First-principles data

tungsten bismuth iodide WBiI (space group P-6m2), at 1 GPa by rev-vdW-DF2 -> mean atomic volume 25 Å3/atom
ZrSiC2 (space group P3m1), -1.6% biaxial strain in the (0001) plane by GGA-PBEsol -> conduction-band effective mass 0.64 m0
SiWO5 (space group I4mm) by GGA-PBE -> mean atomic volume 15 Å3/atom
hexagonal graphite (carbon), +1% biaxial strain in the (0001) plane by r²SCAN+rVV10 (remark: without LO-TO splitting) -> highest phonon wavenumber at q = 0 (without LO–TO splitting) 1544 cm^-1; vs experimental value: unstrained C (hexagonal graphite, P63/mmc): highest zone-centre phonon = 1588 cm⁻¹ (infrared spectroscopy)
strontium cadmium fluoride SrCdF4 (space group R-3m) by GGA-PBEsol -> second-order elastic constant C33 128.9 GPa, second-order elastic constant C44 38.30 GPa, Poisson's ratio (Hill) 0.348, longitudinal wave speed cL in a polycrystal 4.928 km s⁻¹, polycrystalline transverse sound velocity 2.378 km s⁻¹, Debye temperature derived from elastic moduli 326.8 K
fluorite-type ScH2 (space group Fm-3m), +1% biaxial strain in the (001) plane by GGA-PBEsol -> mean atomic volume 9 Å3/atom; vs experimental value: unstrained ScH2 (Fm-3m): volume = 9.12 Å³/atom (diffraction)
ErFe6In6 intermetallic (space group Immm) by GGA-PBE -> a 5.311 Å, lattice constant b 9.183 Å, unit-cell parameter c 9.272 Å
orthorhombic iron ditelluride by DFT-LDA -> calculated band gap Eg 0.0 eV; vs experimental value: band gap = 0.92 eV (thermal gap)